Computed values

* Sr3GdAl8O16 (P21): r2SCAN volume 14 Å³/atom
* Ca<sub>3</sub>Hf<sub>2</sub>Ge (No. 59): r2SCAN volume 30 Å³/atom
* AsF<sub>5</sub> (No. 155): r²SCAN+rVV10 volume 15 Å³/atom; vs expt.: AsF5 (P63/mmc): volume 15.42 Å³/atom (diffraction)
* LiBiS<sub>2</sub> (No. 62): HSE06 calculated band gap 2.2 eV
* As4Te4 (C2/c), no spin: r²SCAN+rVV10 density 5.41 g/cm³, cohesive energy 2.71 eV/atom, states at Fermi level 0.036 per eV per atom
* RhTaO<sub>4</sub> (No. 109): r2SCAN shear modulus 94 GPa, Young's modulus 250 GPa
* Mg2Si5N8 (Cc), (001) surface: r2SCAN (remark: may be polar) surface energy 2.5 J/m2
* Co2TiIn (Fm-3m): r²SCAN+Gutzwiller mass enhancement by the Gutzwiller approximation 1.23, root-mean-square local moment along one axis by the Gutzwiller approximation, on the most magnetic site 1.45 μB